Simulation summary

vdW-DF3-opt2 predicts that double perovskite barium magnesium tungstate in Fm-3m (remark: without LO-TO splitting) has a top optical phonon of 798 cm-1. In experiments on it, the highest zone-centre phonon is 812 cm⁻¹ (powder, Raman).
B3LYP gives NiWO4 (nickel(II) tungstate) in P2/c (remark: without LO-TO splitting) a top optical phonon of 889 cm-1. Measurements on NiWO4 (P2/c) find a highest zone-centre phonon of 890 cm⁻¹ (wolframite, monoclinic P2/c, powder, Raman spectroscopy).
PBE+D3 gives PtSe2 (platinum diselenide) in P-3m1 (remark: without LO-TO splitting) a top optical phonon of 217 cm-1.
optB88-vdW predicts that magnetite (ferroferric oxide) in Fd-3m (remark: without LO-TO splitting) has a top optical phonon of 611 cm-1. Experimentally, it has a highest zone-centre phonon of 668 cm⁻¹ (inverse spinel, A1g Raman mode, Raman spectroscopy).